compound, symmetry, case, expt., theory, remark, result
spinel CdAl2S4, Fd-3m, -, "CdAl2S4 (I-4): highest zone-centre phonon = 449 cm⁻¹ (single crystal, Raman scattering)", DFT (LDA), without LO-TO splitting, highest-frequency Γ mode without LO–TO splitting 449 cm^-1
WCrN, P4/nmm, +2% uniaxial strain along [110], -, DFT-PBE, -, unit-cell edge length a 2.996 angstrom; unit-cell parameter c 7.290 angstrom; D_calc 12.68 g cm⁻³; average nearest-neighbour interatomic distance 2.055 angstrom; distance from chromium to the closest atom in its first coordination shell 2.018 angstrom; longest Cr–X distance (X = first-shell neighbor) 2.018 angstrom
LaFe2Ge2, I4/mmm, on the lattice of LaFe2Si2, "unstrained LaFe2Ge2 (I4/mmm): band gap = 0 eV (a metal, no gap)", DFT-PBE, -, calculated VBM–CBM gap 0.00 eV
In1 Pt3, No. 221, on the lattice of Cd3In, "unstrained In1 Pt3 (Cu3Au type, Pm-3m): band gap = 0 eV (a metal, no gap)", DFT-PBE, -, calculated VBM–CBM gap 0.00 eV